Simulation summary

Within Stillinger-Weber (force field), Cd₄SSeTe₂ in Cm is found to have a modulus of rigidity (Hill average) of 25.25 GPa, a Young's modulus (Voigt–Reuss–Hill average) of 64.48 GPa, a Poisson's ratio ν<sub>H</sub> in the Hill approximation of 0.277, a polycrystalline longitudinal sound velocity of 3.803 km s⁻¹, a transverse acoustic velocity v<sub>T</sub> in polycrystalline form of 2.112 km s⁻¹ and an elastic Debye temperature θ<sub>D</sub> of 225.6 K.
Within PBEsol, KFeO6Cl in P312 is found to have a magnetization M of 0.22 μB/atom.
TiPtPd<sub>2</sub> in P4/mmm (in the unit cell of HfPtPd<sub>2</sub>) was studied in PBEsol, where its DOS near E<sub>F</sub> (about ±0.2 eV) equals 0.496 states/eV per atom, its mean Fermi velocity ⟨v<sub>F</sub>⟩ equals 2.118 10⁵ m/s, its ħω_p (directional average) equals 2.486 eV, its ω<sub>p</sub> (basal plane) equals 2.545 eV, its bare c-axis plasma frequency ω<sub>p</sub>,c equals 2.361 eV and its direction-averaged ρλ equals 38.46 10⁻¹⁶ Ω m².
CoGe<sub>2</sub>Al<sub>6</sub> in P-62m was studied in SevenNet-0 (machine-learned potential), where its volume equals 16.7 A^3/atom.
Within r2SCAN, K<sub>3</sub>InNb<sub>2</sub>O<sub>8</sub> in P-3m1 is found to have a ρ<sub>calc</sub> of 3.899 g/cm3, a mean NN distance of 2.036 angstrom, a length of lattice vector a of 5.973 angstrom, a lattice parameter c of 7.526 angstrom and a mean In-site bond distance (CN = 6) of 2.161 angstrom.
Within r2SCAN, B<sub>2</sub>Al<sub>3</sub>P<sub>2</sub>As<sub>3</sub> in R3m (remark: without LO-TO splitting) is found to have a top zone-centre optical mode of 743 cm^-1.
Within HSE06, V<sub>3</sub>C<sub>2</sub>Si in P6<sub>3</sub>/mmc is found to have an enthalpy of formation of -0.62 eV/atom.
Within GW (G0W0@r²SCAN), Na<sub>2</sub>TlPO<sub>4</sub> in Imm2 is found to have a computed minimum direct energy gap of 5.479 eV.
Within HSE06, Sc<sub>3</sub>InO in Pm-3m is found to have a DOS near E<sub>F</sub> (about ±0.2 eV) of 0.490 states/eV per atom.
Within SCAN, Ba<sub>4</sub>SSe<sub>3</sub> in P4/mmm (remark: doubtful: it includes the strain energy of another functional's geometry) is found to have an enthalpy of formation of -2.37 eV/atom.
Within PBEsol, AuCuInGaTe<sub>2</sub>Se<sub>2</sub> in P1 is found to have an enthalpy of formation of -0.27 eV/atom.
Mn<sub>2</sub>Pt<sub>3</sub>Cu in P4/mmm was studied in BEEF-vdW, where its volume equals 14.7 A^3/atom.
Within LAK, Hf<sub>3</sub>TiBi<sub>2</sub>P<sub>2</sub> in P3m1 (remark: doubtful: it includes the strain energy of another functional's geometry) is found to have an enthalpy of formation of -0.71 eV/atom.
Within r2SCAN, ScPS<sub>2</sub> in C2/c is found to have a DOS near E<sub>F</sub> (about ±0.2 eV) of 0.396 states/eV per atom.
Within r²SCAN+SOC, Na<sub>2</sub>ZnGeCl<sub>6</sub> in R3 is found to have an enthalpy of formation of -1.49 eV/atom.
MoRu3Al2 in Cmmm was studied in BEEF-vdW, where its DOS near E<sub>F</sub> (about ±0.2 eV) equals 0.384 states/eV per atom.
Within PBEsol, MgCuF<sub>4</sub> in P2<sub>1</sub>/c (remark: doubtful) is found to have a m<sub>h</sub>* (harmonic average over directions) of 7.832 mₑ.
Within HSE06, AgCuAl<sub>2</sub> in P6<sub>3</sub>mc is found to have a computed band gap of 0.00 eV.
BeZnCdTe<sub>3</sub> in Cc was studied in HSE06 (remark: without LO-TO splitting), where its top zone-centre optical mode equals 446 cm^-1.
Within PBEsol+DMFT, Mn<sub>2</sub>CoAl in F-43m (sheared by +4.5% between the [110] and [001] axes) is found to have a highest long-lived on-site d-electron moment in the paramagnetic (PM) phase of 3.155 μ_B and a maximum short-time (τ = 0) d-shell moment of 3.412 μ_B.
Within rVV10, MoO<sub>2</sub>Br<sub>2</sub> in Cc is found to have a computed band gap of 1.08 eV.
TiRhAs in F-43m was studied in PET-OMAD-S (machine-learned potential), where its compression modulus equals 175 GPa.
Within PET-MAD-S 1.6 (machine-learned potential), TiTe<sub>3</sub> in P2<sub>1</sub>/m (remark: doubtful: it includes the strain energy of another functional's geometry) is found to have an enthalpy of formation of -0.59 eV/atom.
Within rSCAN, MnP-type IrSi in Pnma is found to have a DOS near E<sub>F</sub> (about ±0.2 eV) of 0.411 states/eV per atom.
Within SevenNet-l3i5 (machine-learned potential), Ba<sub>3</sub>Au<sub>2</sub>Zn<sub>2</sub>As<sub>4</sub> in P-3m1 is found to have a compression modulus of 49 GPa.
Within LDA, monoclinic wolframite-type CuWO<sub>4</sub> in P2/c (+2% (010) biaxial strain) (remark: not the ground state) is found to have a computed band gap of 0.00 eV. Experimentally, unstrained CuWO4 (triclinic, wolframite-related, P-1) has a band gap of 2.3 eV (300 K, optical absorption).
Cs<sub>2</sub>RbKI<sub>4</sub> in Cmmm was studied in r2SCAN, where its ρ<sub>calc</sub> equals 3.454 g/cm3, its mean NN distance equals 3.747 angstrom, its length of lattice vector a equals 10.69 angstrom, its unit-cell parameter b equals 15.11 angstrom, its lattice parameter c equals 5.344 angstrom and its mean interatomic distance between rubidium and its 6 nearest neighbouring atoms equals 3.837 angstrom.
Within PBEsol, La<sub>6</sub>In<sub>2</sub>NO in Fm-3m (in the unit cell of La<sub>6</sub>Al<sub>2</sub>NO) is found to have a computed band gap of 0.00 eV.
La<sub>4</sub>Zn<sub>3</sub>Ga in R-3m was studied in optB88-vdW, where its volume equals 26.4 A^3/atom.
Within HSE06, chalcopyrite CuInS<sub>2</sub> in I-42d is found to have a length of lattice vector a of 5.551 angstrom, a lattice parameter c of 11.19 angstrom, a ρ<sub>calc</sub> of 4.674 g/cm3 and a mean NN distance of 2.378 angstrom. When it is measured, a = 5.528, c = 11.08 Å (chalcopyrite, 298 K) and the density is 4.75 g/cm³ (chalcopyrite).
GaAlTe<sub>2</sub>Se in Cmc2<sub>1</sub> was studied in r²SCAN+D3(BJ), where its mean interatomic distance between tellurium and its 3 nearest neighbouring atoms equals 2.724 angstrom.
Ca<sub>2</sub>LaSc in P4mm was studied in PET-OMat-S (machine-learned potential), where its compression modulus equals 23 GPa.